1. Ba2SnS4 (Ama2): DFT-HSE06 average volume per atom 30.8 Å³/atom [experiment: Ba2SnS4 (Pna21): volume = 29.54 Å³/atom (diffraction)]